compound & space group & system & theory & remark & result & measured \\
\hline
hexagonal ordered Cs$_{2.5}$K$_{0.5}$As & P$\bar{6}$m2, no. 187 & - & DFT-r2SCAN & - & unit cell dimension a 6.160 Å; length of lattice vector c 11.40 Å; ρ 3.782 g/cm^3; mean nearest-neighbor separation 3.675 Å; average distance from As to its 11 nearest neighbors 3.861 Å & - \\
ZrTe & P-6m2 & - & DFT-r2SCAN & - & unit cell dimension a 3.807 Å; length of lattice vector c 3.869 Å; ρ 7.485 g/cm^3; mean nearest-neighbor separation 2.928 Å; average distance from Zr to its 6 nearest neighbors 2.928 Å & a = 3.763, c = 3.862 Å (diffraction) \\
L21 Ru$_{2}$SiV & - & - & DFT-r2SCAN & not the ground state & unit cell dimension a 5.906 Å; ρ 9.067 g/cm^3; mean nearest-neighbor separation 2.557 Å; average distance from Si to its 8 nearest neighbors 2.557 Å & - \\
D03 Fe$_{3}$Ga & - & - & DFT-PBEsol & - & unit cell dimension a 5.667 Å; ρ 8.661 g/cm^3; mean nearest-neighbor separation 2.454 Å; average distance from Ga to its 8 nearest neighbors 2.454 Å & a = 5.812 Å \\
YPtPdIn & P63mc & - & DFT-r2SCAN & - & unit cell dimension a 4.562 Å; length of lattice vector c 8.984 Å; ρ 10.36 g/cm^3; mean nearest-neighbor separation 2.812 Å; average distance from Pd to its 11 nearest neighbors 2.952 Å & - \\
Rh2PtAl4 & R-3m & - & DFT-r2SCAN & - & unit cell dimension a 4.202 Å; length of lattice vector c 20.30 Å; ρ 8.165 g/cm^3; mean nearest-neighbor separation 2.513 Å; average distance from Al to its 11 nearest neighbors 2.741 Å & - \\
monoclinic AsMgPSn & Cc, no. 9 & - & DFT-HSE06 & - & unit cell dimension a 8.469 Å; unit-cell edge length b 8.470 Å; length of lattice vector c 7.192 Å; ρ 3.948 g/cm^3; mean nearest-neighbor separation 2.546 Å; interaxial angle β in the conventional cell 125.7 ° & - \\
rhombohedral In$_{2}$NTi$_{2}$ & R$\bar{3}$m, no. 166 & - & DFT-r2SCAN & - & unit cell dimension a 3.128 Å; length of lattice vector c 29.18 Å; ρ 6.840 g/cm^3; mean nearest-neighbor separation 2.401 Å; average distance from In to its 10 nearest neighbors 3.050 Å & - \\
Hf2Ni3CuGa2 & P3m1 & - & DFT-r2SCAN & - & unit cell dimension a 4.070 Å; length of lattice vector c 7.957 Å; ρ 10.71 g/cm^3; mean nearest-neighbor separation 2.489 Å; average distance from Hf to its 14 nearest neighbors 2.854 Å & - \\
cubic ordered BaMg$_{0.75}$Cd$_{0.25}$ & Im$\bar{3}$m, no. 229 & - & DFT-r2SCAN & - & unit cell dimension a 8.682 Å; ρ 3.728 g/cm^3; mean nearest-neighbor separation 3.759 Å; average distance from Ba to its 8 nearest neighbors 3.759 Å & - \\
trigonal As$_{2}$Mg$_{2}$Zn & P3m1, no. 156 & - & DFT-HSE06 & - & unit cell dimension a 4.153 Å; length of lattice vector c 6.716 Å; ρ 4.368 g/cm^3; mean nearest-neighbor separation 2.611 Å; average distance from Zn to its 7 nearest neighbors 2.762 Å & - \\
Mg2Ga2S5 & - & sheet, two layers, parallel, S over Ga & HSE06+D3 & - & unit cell dimension a 3.686 Å; mean nearest-neighbor separation 2.337 Å; thickness t measured between outermost atomic centres 27.33 Å; spacing d between monolayer centers in the bilayer 15.32 Å & - \\